Computed values

According to r²SCAN, Hf4AlP (space group P4/mcc) has an a-axis length of 6.536 Å, a unit cell dimension c of 5.290 Å, a volumetric mass density of 11.34 g cm⁻³, a mean distance to the closest neighbouring atom of 2.706 Å and a min. internuclear distance of 2.645 Å. At the r²SCAN level, Mo at the Nb position in WC-type NbN (substitution level 1/18) shows an a-axis length of 2.948 Å, a unit cell dimension c of 2.872 Å, a mean distance between the dopant and its 6 nearest neighbours of 2.209 Å and a volume change per atom of -0.458 %. According to r²SCAN, alpha-V2O5 has an a-axis length of 3.540 Å, a unit cell dimension b of 11.53 Å and a unit cell dimension c of 4.371 Å. Experiment gives it a = 3.562 Å (12 K, X-ray powder diffraction, on the paper's own axes). At the r²SCAN level, Zn substituting for Au in Mg2RhAu (space group P4/mmm) (1 in 8) shows an a-axis length of 3.237 Å, a unit cell dimension c of 6.072 Å, a mean distance between the dopant and its 14 nearest neighbours of 2.954 Å and a volume change per atom of -0.111 %. According to r²SCAN, Li at the Mg position in Ga3 Mg1 Pt1 (space group I4mm, tetragonal) (with 20% lithium) has an a-axis length of 3.833 Å, a unit cell dimension c of 12.02 Å, a mean distance between the dopant and its 12 nearest neighbours of 3.085 Å and a volume change per atom of 0.112 %. At the GGA-PBEsol level, I4 Li2 Sn1 (space group C2/m, monoclinic) shows an a-axis length of 15.69 Å, a unit cell dimension b of 4.389 Å, a unit cell dimension c of 7.331 Å, a volumetric mass density of 4.636 g cm⁻³, a mean distance to the closest neighbouring atom of 2.922 Å and an average bond length from Sn to its 6 closest atoms of 3.154 Å. At the r²SCAN level, ordered In0.25Al0.75P (space group Pm, monoclinic) shows an a-axis length of 6.476 Å, a unit cell dimension b of 3.934 Å and a unit cell dimension c of 6.825 Å. At the GGA-PBEsol level, a (110) thin film of Ba4 Mg5 Y1 (thickness: approx. 12 Å, indexing: ordered cell) shows an a-axis length of 5.780 Å, a unit cell dimension b of 21.59 Å, a mean distance to the closest neighbouring atom of 3.428 Å and a thickness between the outermost atoms of 9.437 Å. At the r²SCAN level, stannite Cu2CoGeS4 (remark: not the ground state) shows an a-axis length of 5.249 Å and a unit cell dimension c of 10.53 Å. In experiments on it, a = 5.3, c = 10.48 Å (stannite, 300 K). At the r²SCAN level, Cu at the Cd position in Cd1 In2 O4 (space group I4_1/amd, tetragonal) (substitution level 1/4) shows an a-axis length of 6.504 Å, a unit cell dimension c of 8.998 Å, a mean distance between the dopant and its 4 nearest neighbours of 2.049 Å and a volume change per atom of -2.244 %. At the GGA-PBEsol level, C substituting for O (3-fold site) in CaPt2AuO6 (space group C2/m) (1 in 18) shows an a-axis length of 7.219 Å, a unit cell dimension b of 10.25 Å, a unit cell dimension c of 3.301 Å, a mean distance between the dopant and its 3 nearest neighbours of 1.946 Å and a volume change per atom of 0.264 %. At the r²SCAN level, Mo substituting for Nb (site 1 of 4) in Ta2Nb4As3P3 (space group Cm) (1 in 12) shows an a-axis length of 12.05 Å, a unit cell dimension b of 3.409 Å, a unit cell dimension c of 10.10 Å, a mean distance between the dopant and its 6 nearest neighbours of 2.550 Å and a volume change per atom of -0.539 %. According to r²SCAN+rVV10, P at the Sb position (site 2 of 2) in hexagonal GeSb4Te7 (space group P-3m1, trigonal) (substitution level 1/12) has an a-axis length of 4.255 Å, a unit cell dimension c of 23.86 Å, a mean distance between the dopant and its 6 nearest neighbours of 2.951 Å and a volume change per atom of -0.844 %. At the r²SCAN+rVV10 level, Mn at the Nb position (site 2 of 2) in triclinic NbS3 (substitution level 1/8) shows an a-axis length of 5.027 Å, a unit cell dimension b of 6.797 Å, a unit cell dimension c of 9.140 Å, a mean distance between the dopant and its 8 nearest neighbours of 2.643 Å and a volume change per atom of 0.815 %. According to r²SCAN+D3(BJ), Cu at the Ta position in 2H-TaSe2 (substitution level 1/8) has an a-axis length of 3.436 Å, a unit cell dimension c of 13.02 Å, a mean distance between the dopant and its 6 nearest neighbours of 2.619 Å and a volume change per atom of -0.217 %. At the r²SCAN level, Cd at the Al position in Al1 As1 In1 P1 (space group I2_12_12_1, orthorhombic) (substitution level 1/8) shows an a-axis length of 5.783 Å, a unit cell dimension b of 5.782 Å, a unit cell dimension c of 11.71 Å, a mean distance between the dopant and its 4 nearest neighbours of 2.580 Å and a volume change per atom of 1.305 %. At the r²SCAN level, Te substituting for Se (site 1 of 2) in Y5PtSe4 (space group Fmmm) (1 in 12) shows an a-axis length of 5.762 Å, a unit cell dimension b of 5.769 Å, a unit cell dimension c of 29.60 Å, a mean distance between the dopant and its 6 nearest neighbours of 3.022 Å and a volume change per atom of 1.556 %. At the HSE level, O at the S position in Ra1 S2 (space group C2/c, monoclinic) (substitution level 1/16) shows an a-axis length of 9.381 Å, a unit cell dimension b of 4.886 Å, a unit cell dimension c of 9.299 Å, an average distance from the dopant site to its nearest neighbor of 1.694 Å and a volume change per atom of -2.097 %. At the r²SCAN level, Ca2 Pd6 Sb3 (space group P-62m, hexagonal) shows an a-axis length of 7.675 Å, a unit cell dimension c of 4.522 Å, a volumetric mass density of 7.803 g cm⁻³, a mean distance to the closest neighbouring atom of 2.700 Å and a min. internuclear distance of 2.590 Å. According to HSE, Mn at the Cu position in Cs1 Cu3 O2 (space group P-3m1, trigonal) (substitution level 1/18) has an a-axis length of 5.327 Å, a unit cell dimension c of 5.627 Å, a mean distance between the dopant and its 2 nearest neighbours of 1.870 Å and a volume change per atom of 1.967 %. At the r²SCAN level, Ge substituting for Ga in Y4Cu2ZnGa (space group R-3m) (1 in 4) shows an a-axis length of 4.971 Å, a unit cell dimension c of 24.54 Å, a mean distance between the dopant and its 8 nearest neighbours of 3.050 Å and a volume change per atom of -0.055 %. According to r²SCAN, Al3NP2 (space group P3m1) has an a-axis length of 3.634 Å and a unit cell dimension c of 17.65 Å. According to HSE, Nb1 O8 Ta1 Y2 (space group Cm, monoclinic) has an a-axis length of 13.46 Å, a unit cell dimension b of 3.962 Å and a unit cell dimension c of 7.108 Å. According to r²SCAN, Hg substituting for In in InAl6Sb7 (space group R3m) (1 in 4) has an a-axis length of 4.393 Å, a unit cell dimension c of 75.81 Å, a mean distance between the dopant and its 4 nearest neighbours of 2.774 Å and a volume change per atom of -0.241 %. At the r²SCAN level, Mn substituting for Ti in Cr2TiTa2C5 (space group R3m) (1 in 4) (remark: not the ground state) shows an a-axis length of 3.095 Å, a unit cell dimension c of 36.55 Å, a mean distance between the dopant and its 6 nearest neighbours of 2.141 Å and a volume change per atom of -0.438 %. According to r²SCAN, S at the P position (site 1 of 2) in As1 Ga7 P6 (space group R3, rhombohedral) (substitution level 1/12) has an a-axis length of 10.26 Å, a unit cell dimension c of 9.521 Å, a mean distance between the dopant and its 4 nearest neighbours of 2.451 Å and a volume change per atom of 0.393 %. According to r²SCAN, Co1 Cs2 F1 S2 (space group P-3m1, trigonal) has an a-axis length of 3.674 Å and a unit cell dimension c of 11.34 Å. According to r²SCAN, Ir at the Fe position in quadruple perovskite YFe4Cu3O12 (space group Im-3, cubic) (substitution level 1/8) has an a-axis length of 7.315 Å, a mean distance between the dopant and its 6 nearest neighbours of 1.965 Å and a volume change per atom of 1.393 %. At the r²SCAN level, Sn at the Ga position in C1 Ga1 Hf2 (space group R3m, rhombohedral) (substitution level 1/7) shows an a-axis length of 3.273 Å, a unit cell dimension c of 21.25 Å, a mean distance between the dopant and its 13 nearest neighbours of 3.201 Å and a volume change per atom of 1.022 %. According to r²SCAN, Ca substituting for Mg (13-fold site) in Mg2Ga (space group P-62m) (1 in 18) has an a-axis length of 7.764 Å, a unit cell dimension c of 3.473 Å, a mean distance between the dopant and its 13 nearest neighbours of 3.228 Å and a volume change per atom of 2.484 %. At the r²SCAN level, hexagonal BaTiO3 (space group P6_3/mmc, hexagonal) shows an a-axis length of 5.727 Å and a unit cell dimension c of 13.95 Å. Experimentally, it has a = 5.74, c = 14.05 Å (hexagonal). At the r²SCAN level, Sn at the La position (6-fold site) in La4 O12 Ti3 (space group R-3, rhombohedral) (substitution level 1/8) shows an a-axis length of 5.538 Å, a unit cell dimension c of 26.22 Å, a mean distance between the dopant and its 6 nearest neighbours of 2.273 Å and a volume change per atom of -0.851 %.